crystal	symmetry	system	observed	functional	atomic volume [Å3/atom]
EuGa2Ge4	Cmcm	-	-	PBE+U	22.9
CdMnTe2	Cm	+3.6% uniaxial strain along [010]	-	DFT-PBEsol	31.9
AuCu3In4	P2/m	-	-	PW91	20.5
rock-salt KI	-	pressurized to 8 GPa	KI (Fm-3m) at ambient pressure: volume 43.78 Å³/atom (diffraction)	DFT-r2SCAN	32.9
Hf2Sn2S5Se3	Pm	-	-	rev-vdW-DF2	24.0
ordered In0.5Ga0.5P	P3m1	+3% isotropic strain within the (0001) plane	-	PET-OMat-S+D3(BJ) (machine-learned potential)	23.9
InSc3N4	Pmm2	-	-	DFT-PBE	13.9
NiAs-type PdSb	-	pressurized to 1 GPa	PdSb (P63/mmc) at ambient pressure: volume 20.10 Å³/atom (diffraction)	DFT-PBE	21.3